Simulation summary

monoclinic In$_{3}$PSb$_{2}$ [Cm, monoclinic], (010) surface, 13.4 Å thick film / HSE06 / computed smallest direct gap 1.095 eV
AgGaTe2 [R3m], (11-20) surface, 8.9 Å film / HSE06 / computed smallest direct gap 1.401 eV; vs experiment: bulk AgGaTe2 (I-42d): band gap 1.15 eV
monoclinic ZrHfSSe$_{3}$ [Cm, monoclinic], freestanding sheet, number of layers: 2 / SCAN / computed smallest direct gap 0.879 eV
orthorhombic Cd$_{3}$STe$_{2}$ [Imm2, orthorhombic], (100) surface, 11.1 Å thick film / SCAN / computed smallest direct gap 1.640 eV
NaLiSeO4 [I-4] / HSE06 / computed smallest direct gap 6.395 eV
orthorhombic BiCaO$_{2}$I [Cmcm, orthorhombic], (110) surface, 20.9 Å thick film / TM / computed smallest direct gap 2.997 eV
rhombohedral Cd$_{3}$Mg$_{2}$S$_{4}$Se [R3m, rhombohedral] / HSE06 / computed smallest direct gap 2.119 eV
tetragonal ZnNaAsO$_{4}$ [I-4, tetragonal] / HSE06 / computed smallest direct gap 5.128 eV
rhombohedral Li$_{2}$KAsBr$_{6}$ [R-3, rhombohedral], (10-10) surface, 7.7 Å thick film / HSE06 / computed smallest direct gap 2.300 eV
trigonal Sr$_{2}$CN$_{2}$F$_{2}$ [P-3m1, trigonal], (11-20) surface, 6.0 Å thick film / HSE06 / computed smallest direct gap 3.475 eV
orthorhombic HgCd$_{4}$S$_{4}$Se [Imm2, orthorhombic], (010) surface, 4.2 Å thick film / GGA-PBEsol / computed smallest direct gap 1.642 eV
trigonal GeP [P-3m1, trigonal], freestanding sheet, number of layers: 3 / TASK (remark: doubtful: the gap is so narrow that the bands may be crossed or inverted) / computed smallest direct gap 1.017 eV; vs experiment: bulk GeP (C2/m): band gap 0.9 eV
monoclinic Ga$_{3}$In$_{2}$As$_{3}$Sb$_{2}$ [Cm, monoclinic], (010) surface, 8.5 Å thick film / HSE06 / computed smallest direct gap 1.605 eV
monoclinic Ga$_{2}$InTe$_{2}$Se [Cm, monoclinic] / TASK / computed smallest direct gap 1.977 eV
trigonal BeBaPH [P3m1, trigonal], (11-20) surface, 13.9 Å thick film / r²SCAN / computed smallest direct gap 2.038 eV
trigonal Zn$_{3}$CdSe$_{2}$Te$_{2}$ [P3m1, trigonal], (11-20) surface, 8.4 Å thick film / HSE06 / computed smallest direct gap 2.543 eV